Calculated properties

MoS2 (molybdenum disulphide), 2D sheet by HSE06@PBE -> ionization potential 6.0 eV
AgLi3 (Fm-3m) by DFT-r2SCAN -> density of states within about 0.4 eV of the Fermi level 0.348 states/eV per atom, shear modulus (Hill average) 7.62 GPa, Young's modulus (Hill average) 20.87 GPa, Poisson's ratio (Hill average) 0.369
Al3Co (Pm-3m), Pb_Al defect, site fraction 1/24 by DFT-PBEsol -> density of states within about 0.4 eV of the Fermi level 0.462 states/eV per atom
(010)-oriented Ag4SeTe surface (Pc), 8.7 Å thin film by SCAN -> ionization potential 5.0 eV
Pb2Si3Ge (P-6m2) by PET-OMat-S (machine-learned potential) -> volume 28 Å³ per atom
CsKTl2O2 (P-1) by r2SCAN+rVV10 (remark: doubtful: it includes the strain energy of another functional's geometry) -> formation energy -1.1 eV per atom
Zn5S4Se (Imm2) by DFT-PBEsol -> formation energy -0.8 eV per atom
(100)-oriented Hg5Se2Te3 surface (Imm2), 6.9 Å thin film by PET-OMat-S (machine-learned potential) -> surface energy 0.1 J/m²
Al3In2ScN6 (P3m1), Vac_Al⁰ defect (site 1 of 3), 36-atom supercell by DFT-PBEsol -> mean outward shift of the defect site's first shell of neighbours 0.315 Å, largest shift of a host atom 0.417 Å
zinc-blende CdSe (F-43m) by bond-order (force field) -> bulk modulus 53 GPa [expt.: CdSe (wurtzite, P63mc): bulk modulus 53 GPa]
(100)-oriented CuCo surface (C2/m), 16.2 Å thin film by vdW-DF-cx (remark: doubtful: it includes the strain energy of another functional's geometry) -> surface energy 2.4 J/m²
SnSi3Ge4 (P-43m) by PET-MAD-S 1.6 (machine-learned potential) -> volume 23 Å³ per atom
PdTeSe (P3m1) by DFT-PBEsol -> density of states within about 0.2 eV of the Fermi level 0.443 states/eV per atom
MoWSe4 (C2/m), 2D sheet, 3-layer stack by DFT-r2SCAN -> ionization potential 5.2 eV
Mg (magnesium metal) (R-3m), (10-11) face, 11.0 Å thin film by DFT-PBE -> mean distance to the nearest neighbour 3.139 Å, distance between the film's outermost nuclei 9.157 Å, shortest distance between two atoms 3.135 Å
(0001)-oriented ilmenite-type NiMnO3 surface, 18.2 Å thin film by DFT-PBE (remark: not the ground state; doubtful) -> mean distance to the nearest neighbour 1.917 Å, distance between the film's outermost nuclei 16.64 Å, shortest distance between two atoms 1.842 Å
SnGe2SiO8 (C2) by mBJ -> mean electron effective mass 0.78 electron masses
(100)-oriented t-zirconium dioxide surface, 7.2 Å thin film by DFT-PBEsol -> surface energy 1.1 J/m² [expt.: ZrO2 (tetragonal, P42/nmc): mean surface energy 0.9 J/m² (nanostructure, surface enthalpy, nanocrystalline samples, area from XRD crystallite size, oxide melt solution calorimetry)]
C3Si7 (Imm2) by DFT-PBE -> density 2.822 g/cm³, mean distance to the nearest neighbour 1.911 Å, lattice constant a 3.219 Å, lattice constant b 17.35 Å, lattice constant c 4.903 Å, mean distance from C to its 4 nearest neighbours 1.923 Å
vacancy-ordered double perovskite Rb2WCl6 (Fm-3m), neutral Rb vacancy, 36-atom cell by DFT-r2SCAN (remark: doubtful: the average over energy may be far from the value at the Fermi level itself, and can even change the other way) -> density of states within about 0.4 eV of the Fermi level 0.757 states/eV per atom
Co3Se4 (C2/m), (001) surface, 10.7 Å film by DFT-PBE -> mean distance to the nearest neighbour 2.312 Å, distance between the film's outermost nuclei 10.04 Å, shortest distance between two atoms 2.239 Å
(110)-oriented AgSe surface (F-43m), 10.5 Å thin film by r2SCAN+D3(BJ) -> density of states within about 0.2 eV of the Fermi level 0.834 states/eV per atom
CoAs (cobalt arsenide) (Pnma), (010) face, 6.9 Å thin film by DFT-r2SCAN -> density of states within about 0.4 eV of the Fermi level 0.780 states/eV per atom
(110)-oriented α-tungsten diphosphide surface, 11.6 Å thin film by DFT-PBEsol -> calculated band gap 0.0 eV [expt.: bulk WP2 (Cmc21): band gap 0 eV (a metal, no gap)]
(111)-oriented diamond cubic silicon surface (Fd-3m), H-capped slab of thickness 6.3 Å by DFT-PBEsol -> ionization potential 4.9 eV
zincite (zinc(II) oxide), (10-10) face, 11.2 Å thin film by HSEsol -> electron affinity 4.6 eV [expt.: electron affinity 4.6 eV ((10-10) face)]
ZnNi2O4 (Fd-3m) by DFT-PBEsol -> density of states within about 0.4 eV of the Fermi level 0.553 states/eV per atom, spin polarisation near the Fermi level 78.12 %, largest spin moment on one atom 0.748 μB
(11-20)-oriented MgPbSe2 surface (R-3m), 8.1 Å thin film by PET-OMat-S (machine-learned potential) -> surface energy 0.3 J/m²
Al2Ga5As3Sb4 (R3m) by PET-OMat-S (machine-learned potential) -> elastic constant C44 27.45 GPa, Poisson's ratio (Hill average) 0.246, Vickers hardness (empirical estimate) 4.548 GPa
Pd2GeSi (Pmc21) by PET-OMat-S (machine-learned potential) -> shear modulus (Hill average) 45.23 GPa, Young's modulus (Hill average) 121.9 GPa, highest zone-centre vibration of the computed cell 326.7 cm⁻¹
(100)-oriented orthorhombic dinickel silicide surface, 4.9 Å thin film by DFT-PBEsol -> surface energy 2.1 J/m²
HfN (hafnium mononitride) (I4/mmm) by DFT-PBE -> density of states within about 0.4 eV of the Fermi level 0.306 states/eV per atom, Drude plasma energy (mean over directions) 9.128 eV, Drude plasma energy (in the basal plane) 9.112 eV, Drude plasma energy (along c) 9.159 eV, resistivity times mean free path, ρλ (mean over directions) 6.618 10⁻¹⁶ Ω m², resistivity times mean free path, ρλ (in the basal plane) 6.631 10⁻¹⁶ Ω m² [expt.: HfN (Fm-3m): plasma energy 8.01 eV (film, 295 K, Drude-Lorentz fit to published optical spectra), plasma energy 7.3 eV (film, 295 K, Drude-Lorentz fit to published optical spectra)]